## BiIn (P4/nmm, No. 129)
DFT-PBEsol results
density of states within about 0.4 eV of the Fermi level: 0.353 states/eV per atom

## GaNbZr (P4/nmm, No. 129)
DFT (r2SCAN) results
density of states within about 0.4 eV of the Fermi level: 0.770 states/eV per atom

## Pb2Hg2S3Se (R3m)
DFT-PBEsol results
formation energy: -0.29 eV/atom

## CuUP2 (P4/nmm, No. 129)
DFT-PBEsol results
density: 9.489 g/cm³
mean distance to the nearest neighbour: 2.547 Å
lattice constant a: 3.685 Å
lattice constant c: 9.369 Å
mean distance from Cu to its 4 nearest neighbours: 2.390 Å
experiment: CuUP2 (tetragonal): density 9.01 g/cm³

## PbSnPt10 (Pmma, No. 51), superlattice with 2/2 periodicity
hybrid DFT (HSE06) results
remark: doubtful: it includes the strain energy of another functional's geometry
formation energy: -0.23 eV/atom

## TiY3O (Pm-3m, No. 221)
DFT-PBEsol results
remark: doubtful
largest spin moment on one atom: 0.476 μB

## Mn2WCrO8 (Amm2, No. 38), superlattice with 1/1 periodicity
PBEsol+U results
magnetic moment: 0.83 μB/atom

## ordered Mo0.5W0.5Si0.5Ge1.5 (Cm, No. 8), superlattice with 2/2 periodicity
r²SCAN-L results
density of states within about 0.4 eV of the Fermi level: 0.210 states/eV per atom

## rocksalt InAs
SOGGA results
volume: 22.2 Å³/atom
experiment: InAs (F-43m): volume 27.79 Å³/atom (diffraction)

## AlB2-type NbB2 (P6/mmm, No. 191)
RPA@r²SCAN results
formation energy: -0.74 eV/atom
experiment: formation enthalpy -251.2 kJ/mol (298 K)

## Sc3BiSbTe (P2/m), 1 + 1 superlattice
hybrid DFT (HSE06) results
density of states within about 0.4 eV of the Fermi level: 0.340 states/eV per atom

## CuBSeS (I2_12_12_1, No. 24), superlattice with 1/1 periodicity
DFT-PBEsol results
remark: doubtful
electron effective mass: 0.43 m_e

## CrSCl, 2D form, bilayer, 180° twist, Cl on top of Cl
DFT (LDA) results
magnetic moment: 1.00 μB/atom

## SnV (P6/mmm, No. 191)
r²SCAN-L results
calculated band gap: 0.00 eV

## KCsCAs2 (C2/m, No. 12), superlattice with 2/2 periodicity
DFT (r2SCAN) results
formation energy: -0.13 eV/atom

## IrRuFe6 (P-3m1, No. 164), superlattice with 2/2 periodicity
DFT (r2SCAN) results
calculated band gap: 0.00 eV

## ordered IrSn0.5Ge0.5 (Pmma, No. 51), superlattice with 1/1 periodicity
DFT-PBEsol results
volume: 17.7 Å³/atom

## Ga2Ti4GeC (P-6m2, No. 187), superlattice with 2/2 periodicity
DFT-PBEsol results
density of states within about 0.4 eV of the Fermi level: 0.660 states/eV per atom

## GaAgPd2 (P4/mmm, No. 123)
WC results
density of states within about 0.4 eV of the Fermi level: 0.297 states/eV per atom

## SnSr2BaO (P4/mmm, No. 123)
DFT (r2SCAN) results
volume: 29.2 Å³/atom

## Ti2Si (I4/mcm)
DFT-PBEsol results
density of states within about 0.4 eV of the Fermi level: 0.667 states/eV per atom

## ordered CaRhSi0.5Ge0.5N (P4mm, No. 99), superlattice with 1/1 periodicity
hybrid DFT (HSE06) results
density of states within about 0.4 eV of the Fermi level: 0.143 states/eV per atom

## Ni2YB2C (I4/mmm, No. 139)
DFT (LDA) results
remark: doubtful: it includes the strain energy of another functional's geometry
formation energy: -0.57 eV/atom

## MoNbCN (P-3m1, No. 164), superlattice with 2/2 periodicity
PET-OMat-S (machine-learned potential) results
shear modulus (Hill average): 202.3 GPa
Young's modulus (Hill average): 501.0 GPa
highest zone-centre vibration of the computed cell: 698.9 cm⁻¹
Poisson's ratio (Hill average): 0.238
longitudinal speed of sound in a polycrystal: 8.462 km/s
transverse speed of sound in a polycrystal: 4.961 km/s